Computed values

## Ti5MoCu2 (I4/mmm)
DFT-PBE results
bulk modulus: 130 GPa

## ThSe (Fm-3m), ISPIN = 1
DFT-r2SCAN results
bulk modulus: 107 GPa
measured: ThSe (Fm-3m): bulk modulus = 125 GPa (high-pressure X-ray diffraction)

## LiAl(CO3)2 (R-3)
DFT-r2SCAN results
bulk modulus: 88 GPa

## Sc3ReC4 (Immm)
DFT-PBE results
bulk modulus: 192 GPa

## KPd2AlO6 (P-31m)
r2SCAN+rVV10 results
bulk modulus: 68 GPa

## rhombohedral Fe2(SO4)3
r2SCAN+U results
bulk modulus: 52 GPa

## SrCaCo4As4 (Cmmm)
DFT-r2SCAN results
bulk modulus: 64 GPa

## LaPtGe (I41md)
DFT-r2SCAN results
bulk modulus: 108 GPa
measured: bulk modulus = 144 GPa (tetragonal, non-centrosymmetric ordered alpha-ThSi2 type, 300 K, high-pressure synchrotron powder XRD)

## La2AsTe (R-3m), ISPIN = 1
DFT-r2SCAN results
bulk modulus: 63 GPa

## Sr2Co2NiSi5 (P4mm)
DFT-r2SCAN results
bulk modulus: 80 GPa

## VRuPt (Cmmm)
DFT-r2SCAN results
bulk modulus: 261 GPa

## U3O8 (Cmmm)
r2SCAN+U results
bulk modulus: 182 GPa